DFT (LDA) gives cubic perovskite AgO₃Ta (biaxially strained by -3% in the (001) plane) a hole effective mass (harmonic mean over directions) of 0.785 m_0, a total energy per atom referenced to zero strain of 41.79 meV/atom and a mean in-plane normal stress in the tension-positive convention of -20.05 GPa. DFT-r2SCAN gives AlLa₂O₇Ta (Cmmm, No. 65) a hole effective mass (harmonic mean over directions) of 1.410 m_0. DFT-PBEsol predicts that Mo₂S₇SeW₂ (P3m1, No. 156) (biaxially strained by -2% in the (0001) plane) has a hole effective mass (harmonic mean over directions) of 0.992 m_0. SCAN predicts that AlLa₂O₆Sc (R3̄, No. 148) ((0001) biaxial strain, ε_∥ = +1.6%, ε_⊥ = 0) has a hole effective mass (harmonic mean over directions) of 1.047 m_0, a total energy per atom referenced to zero strain of 8.263 meV/atom and a mean in-plane normal stress in the tension-positive convention of 7.103 GPa. GFN1-xTB (tight binding) predicts that Se₈SnTi₃ (P4̄, No. 81) (remark: doubtful: it relaxed to a cell whose proportions differ from the given one's by over 8%) has a hole effective mass (harmonic mean over directions) of 1.829 m_0. DFT-r2SCAN gives Ga₅InN₆ (Cm, No. 8) (+1% uniaxial deformation along [001]) a hole effective mass (harmonic mean over directions) of 0.457 m_0, a total energy per atom referenced to zero strain of 1.142 meV/atom and a uniaxial tensile stress (negative in compression) of 3.183 GPa. DFT-PBEsol predicts that BaHf₂O₆Pb (P4/mmm, No. 123) (remark: doubtful) has a hole effective mass (harmonic mean over directions) of 1.516 m_0. mBJ predicts that Hf₂O₈PbSi (I4̄m2, No. 119) has a hole effective mass (harmonic mean over directions) of 1.614 m_0. In the lab, BiSbTe3 (R-3m) shows a hole mass of 0.14 m_e (single crystal, cyclotron mass, field normal to sample surface, p-type metallic sample, Shubnikov-de Haas oscillations). DFT-PBE predicts that BiSbTe₃ (Cc, No. 9) (remark: doubtful: the gap is so narrow that the bands may be inverted) has a hole effective mass (harmonic mean over directions) of 0.573 m_0. In the lab, MnO2 (P42/mnm) at ambient pressure shows an ordered moment of 2.34 μB (for Mn). DFT-PBE predicts that MnO₂ (P4₂nm, No. 102) (P = 8 GPa) has a hole effective mass (harmonic mean over directions) of 1.975 m_0 and a largest local spin magnetic moment μ_spin of 2.170 μ_B. DFT-PBE predicts that CO₄Si (C222₁, No. 20) (P = 15 GPa) has a hole effective mass (harmonic mean over directions) of 1.692 m_0. DFT-PBE gives MgO₆Zn₅ (R3, No. 146) a hole effective mass (harmonic mean over directions) of 0.623 m_0. SCAN predicts that O₄SiTi (P3̄m1, No. 164) (with the lattice vectors of GeSiO₄) has a hole effective mass (harmonic mean over directions) of 1.159 m_0. revPBE gives orthorhombic tridymite (O₂Si) (C222₁, No. 20) (remark: doubtful) a hole effective mass (harmonic mean over directions) of 2.239 m_0. WC gives AlBN₂ (P3m1, No. 156) a hole effective mass (harmonic mean over directions) of 0.832 m_0. DFT-PBEsol predicts that MgO₂Zn (P3m1, No. 156) (+1.5% axial strain along [0001] at fixed cross-section) has a hole effective mass (harmonic mean over directions) of 0.985 m_0, a total energy per atom referenced to zero strain of 1.285 meV/atom and a uniaxial tensile stress (negative in compression) of 2.651 GPa. DFT-PBEsol gives PbSi3C4 (P-43m) a hole effective mass (harmonic mean over directions) of 0.616 m_0, a G_H of 133.9 GPa, a modulus of elasticity (Hill average) of 324.5 GPa, a highest Gamma-point phonon wavenumber of the calculated cell of 745.2 cm-1 and a ΔE vs. Amm2 order of -32.27 meV/atom. r²SCAN+rVV10 predicts that LuO₇Si₂Y (C2/m, No. 12) has a hole effective mass (harmonic mean over directions) of 2.617 m_0. DFT-PBEsol gives HfMgO₅Ti (Amm2, No. 38) (-3.6% uniaxial deformation along [001]) a hole effective mass (harmonic mean over directions) of 3.229 m_0, a total energy per atom referenced to zero strain of 10.22 meV/atom and a uniaxial tensile stress (negative in compression) of -7.070 GPa. DFT-PBEsol gives CaHf₂O₆Pb (Pmm2, No. 25) (remark: doubtful) a hole effective mass (harmonic mean over directions) of 2.101 m_0. DFT-PBE predicts that Br₂CdP₂Y₂ (R3m, No. 160) (remark: doubtful) has a hole effective mass (harmonic mean over directions) of 1.508 m_0. Measurements on NiO (rocksalt, Fm-3m) find a hole mass of 6 m_e. DFT-PBEsol predicts that NiO (R3̄m, No. 166) (remark: doubtful) has a hole effective mass (harmonic mean over directions) of 0.861 m_0. optB88-vdW predicts that C₃GeSi₃Sn (C2, No. 5) (biaxially strained by +1.5% in the (001) plane) has a hole effective mass (harmonic mean over directions) of 0.489 m_0. vdW-DF-cx predicts that HfO₄Zr (Pmmn, No. 59) (remark: doubtful) has a hole effective mass (harmonic mean over directions) of 1.191 m_0.